Simulation summary

DFT-PBE predicts that MgGeN2 (R-3m) has a conduction-band effective mass of 0.39 m_0.

PET-OMAD-S (machine-learned potential) gives ordered Hf0.5Ti0.5C (I4_1/amd) a bulk modulus B of 253 GPa.

DFT (r2SCAN) predicts that TaMoN (P3m1) (remark: doubtful) has a room-temperature resistivity of 61.8 uOhm cm.

LAK gives Cr3Si-type Nb3Sb a volume of 19.4 Å3/atom. Experiment gives it a volume of 18.24 Å³/atom (diffraction).